Crystal; Symmetry; experiment; Method; Average volume per atom [Å³ per atom]
YNbO₄; P2/c; YNbO4 (C2/c): volume = 12.22 Å³/atom (diffraction); PBEsol; 12.0
InAl2Bi3; Imm2; -; r2SCAN; 34.2
LaCoNiP2; I-4m2; -; PET-OMat-S (machine-learned potential); 16.1
MgCd₂AsClI₂; Pm; -; LDA; 31.8